Simulation summary

1. IrScY (P-62m), (10-10)-oriented surface, 18.3 Å film: vdW-DF-C09 electronic density of states near the Fermi level (within about 0.2 eV) 1.094 states/eV per atom
2. Ba2CdSe2F2 (P-4m2), neutral Ba vacancy, 28-atom cell: r²SCAN+D3(BJ) (remark: doubtful) total spin magnetic moment of the cell 0.433 μB, highest spin magnetic moment among all atomic sites 0.068 μB
3. CoNi4Si10 (I4/m), (101)-oriented surface, 9.1 Å film: OFR2 (remark: doubtful: it includes the strain energy of another functional's geometry) specific surface energy 1.66 J m-2
4. MgO4V2 (I41/amd): DFT-PBEsol (remark: not the ground state) electronic density of states near the Fermi level (within about 0.4 eV) 0.646 states/eV per atom, degree of spin polarisation around EF 72.78 %, highest spin magnetic moment among all atomic sites 1.497 μB; vs expt.: ordered moment = 0.7 μB (for V, neutron diffraction)